Computed values

SnGeSi (C2/m, monoclinic), -0.5% biaxial strain in the (001) plane by DFT (LDA) -> V/N 24.1 Å³ per atom
ZrNbO4 (zirconium niobium oxide) (P4/mmm, tetragonal) by SevenNet-l3i5 (machine-learned potential) -> V/N 11.1 Å³ per atom
PbSiGe2 (P-4m2) by DFT-PBE -> V/N 27.3 Å³ per atom
TiNbN2 (titanium niobium nitride) (C2/m, monoclinic), -2% biaxial strain in the (001) plane by DFT-PBEsol -> V/N 9.7 Å³ per atom
ZrVSe4 (zirconium vanadium selenide) (Pc, monoclinic), -2.4% biaxial strain in the (001) plane by DFT-PBEsol -> V/N 20.6 Å³ per atom
Ti2CN (R-3m, rhombohedral), +2% biaxial strain in the (0001) plane by PET-OMAD-S (machine-learned potential) -> V/N 9.8 Å³ per atom
ordered Ba0.5Sr0.5O (P4/mmm, tetragonal), at 3 GPa by PET-OMAD-S (machine-learned potential) -> V/N 18.4 Å³ per atom
Sn4C3Ge (P3m1, trigonal) by rev-vdW-DF2 -> V/N 19.0 Å³ per atom
Cu2HgSnS4 (copper mercury tin sulfide) (Pmn21, orthorhombic) by DFT-PBE -> V/N 22.0 Å³ per atom
CaAl2HfO6 (calcium aluminum hafnium oxide) (Imm2, orthorhombic) by DFT-PBE -> V/N 10.2 Å³ per atom
ZnAuAlO4 (R3m), at 8 GPa by PET-OMat-S (machine-learned potential) -> V/N 11.2 Å³ per atom
In2Al3P2As3 (R3m, rhombohedral), at 2 GPa by DFT-PBEsol -> V/N 23.2 Å³ per atom
Ge2SnMgO4 (P4mm, tetragonal) by DFT (LDA) -> V/N 14.6 Å³ per atom
ordered Ga0.5Al0.5N (P3m1, trigonal), +1.6% biaxial strain in the (0001) plane by PET-OMat-S (machine-learned potential) -> V/N 11.5 Å³ per atom
Rh-Cu compound RhCu2 (I4/mmm, tetragonal) by DFT-PBEsol -> V/N 12.2 Å³ per atom
Ni-Ag-In compound Ni2AgIn (P-6m2, hexagonal), +3% biaxial strain in the (0001) plane by DFT-PBEsol -> V/N 16.4 Å³ per atom
TiSi (P63/mmc) by DFT-PBE -> V/N 20.7 Å³ per atom
SrPbTi2O6 (P4mm), P4mm order with 33% unlike pairs by MACE-MPA-0 (machine-learned potential) -> V/N 12.6 Å³ per atom
L12 Pt3Sn (Pm-3m, cubic), at 6 GPa by MS2 -> V/N 15.6 Å³ per atom [lab value: Pt3Sn (Pm-3m) at ambient pressure: volume 16.00 Å³/atom (diffraction)]
Ce-Cu-Bi compound CeCuBi (F-43m, cubic) by DFT-PBE -> V/N 25.7 Å³ per atom
ordered W0.125Mo0.875N (P-6m2, hexagonal), -3% uniaxial strain along [1-100] by MACE-MPA-0 (machine-learned potential) -> V/N 9.8 Å³ per atom
Zr2Ga (I4/mcm) by MACE-MPA-0 (machine-learned potential) -> V/N 20.3 Å³ per atom [lab value: volume 20.39 Å³/atom (diffraction)]
Pd, at 4.5 GPa by DFT-PBE -> V/N 15.1 Å³ per atom [lab value: Pd (Fm-3m) at ambient pressure: volume 14.71 Å³/atom (diffraction)]
ordered Sn0.5Ge0.5O2 (Cmmm, orthorhombic) by MACE-MPA-0 (machine-learned potential) -> V/N 11.1 Å³ per atom
GeSi2C2Sn (P3m1, trigonal), +1.6% uniaxial strain along [11-20] by DFT (r2SCAN) -> V/N 15.7 Å³ per atom
Sn-Bi compound Sn3Bi2 (Pn-3m, cubic), at 1 GPa by PET-MAD-S 1.6 (machine-learned potential) -> V/N 37.3 Å³ per atom
TiO2 (titanium oxide) (P3221, trigonal) by LAK -> V/N 20.0 Å³ per atom [lab value: TiO2 (P42/mnm): volume 10.41 Å³/atom (diffraction)]
Cu by DFT-PBE -> V/N 12.0 Å³ per atom [lab value: volume 11.83 Å³/atom (diffraction)]
Ga4TeSeS2 (P3m1), +1.6% biaxial strain in the (0001) plane by DFT (LDA) -> V/N 24.3 Å³ per atom
MnO2 (manganese oxide) (P42nm, tetragonal), -1.5% biaxial strain in the (001) plane by DFT (r2SCAN) -> V/N 9.0 Å³ per atom [lab value: unstrained MnO2 (P42/mnm): volume 9.25 Å³/atom (diffraction)]
SrNbNi2Ga2 (Imm2), at 0.5 GPa by DFT-PBE -> V/N 18.3 Å³ per atom
AlB2-type YB2 by DFT (r2SCAN) -> V/N 12.1 Å³ per atom [lab value: volume 12.12 Å³/atom (diffraction)]